Fe13Ge3 [#221]; WC; net magnetic moment: 1.60 μB per atom
TiVO4 [#119], lattice fixed to that of TiNbO4; PW91; net magnetic moment: 0.17 μB per atom
NaMn2InTe4 [#121]; optB88-vdW; net magnetic moment: 0.00 μB per atom
CrCl3, sheet, on the lattice of CrBr3; PBEsol; net magnetic moment: 0.75 μB per atom
tetragonal Mn2Sb, ε_[001] = +1.5%, uniaxial; PBEsol; net magnetic moment: 0.00 μB per atom [measured: unstrained Mn2Sb (P4/nmm): saturation moment per atom = 0.553 μB (polycrystal, SQUID magnetometry)]
Mn2TiMoO7 [Cm], on the lattice of Mn2GeMoO7; PBEsol+U; net magnetic moment: 0.91 μB per atom
Mn2Pt3Ni3 [#99], ε_[100] = +1%, uniaxial; PBEsol; net magnetic moment: 1.15 μB per atom
cubic Laves phase ZrFe2, ε_[110] = -2.25%, uniaxial; r²SCAN+rVV10; net magnetic moment: 1.12 μB per atom [measured: unstrained ZrFe2 (C15, Fd-3m): saturation moment per atom = 1.07 μB]
Co2Pd [#123]; WC; net magnetic moment: 1.42 μB per atom
TiTaO4 [I-4m2], +1% uniaxial strain along [100]; revPBE; net magnetic moment: 0.13 μB per atom
Bi2RuAlO6 [Fm-3m]; r2SCAN (remark: doubtful); net magnetic moment: 0.11 μB per atom
CaCu5-type LaCo5; PBE; net magnetic moment: 1.12 μB per atom [measured: saturation moment per atom = 1.41 μB (4.2 K, magnetization)]
Zr2VIr3Si3 [#38]; revTPSS; net magnetic moment: 0.17 μB per atom
PtNiV2O6 [Pbam]; r2SCAN; net magnetic moment: 0.42 μB per atom
ScBi2FeO6 [R3]; r2SCAN (remark: not the ground state); net magnetic moment: 0.50 μB per atom
ScVMnOs [#216]; PBE+rVV10L (remark: doubtful); net magnetic moment: 0.17 μB per atom
YMnAs2 [#129]; LDA; net magnetic moment: 0.45 μB per atom
Ba2MnMoO6 [#225]; HSE06; net magnetic moment: 0.50 μB per atom
Na2Li3VO5 [#15]; PBE+U; net magnetic moment: 0.00 μB per atom
fcc Ni, ε = +1.6% along [001], all other strain components zero; PBEsol; net magnetic moment: 0.63 μB per atom [measured: unstrained Ni (fcc, Fm-3m): saturation moment per atom = 0.616 μB (ground state, T = 0)]
BaPbV2Se6 [#187]; PBEsol; net magnetic moment: 0.17 μB per atom
Mn2CoNi [#47], under 4 GPa; PBE; net magnetic moment: 0.00 μB per atom
MnFe2Ni3 [P2/m]; LDA; net magnetic moment: 1.61 μB per atom
Fe9Ga2Si [#139]; PBE; net magnetic moment: 1.49 μB per atom
MnP-type FeP [#62], -1% biaxial strain parallel to (010); PBEsol; net magnetic moment: 0.00 μB per atom
FeNiB [#69], ε_[001] = +1.5%, uniaxial; LDA (VWN); net magnetic moment: 0.45 μB per atom
thiospinel CuCr2S4, Fd-3m input geometry; LDA; net magnetic moment: 0.72 μB per atom [measured: saturation moment per atom = 0.6571 μB (polycrystal, 4.2 K, pendulum magnetometer)]
rhombohedral BiFeO3 [R3c], at 20 GPa; r2SCAN; net magnetic moment: 0.00 μB per atom [measured: BiFeO3 (perovskite): saturation moment per atom = 0.01 μB (in a saturating field, 5 K, weak ferromagnetism of canted antiferromagnet, epitaxial film, SQUID magnetometry)]
CrFeBSb [#31]; r2SCAN; net magnetic moment: 1.06 μB per atom
La2CoCuSb4 [P-4m2], +0.75% biaxial strain in the (001) plane; WC (remark: doubtful); net magnetic moment: 0.12 μB per atom
CaMg4Nd [#216]; PBEsol (remark: not the ground state); net magnetic moment: 0.67 μB per atom
LaYV2O6 [#123]; PBE (remark: not the ground state; doubtful); net magnetic moment: 0.26 μB per atom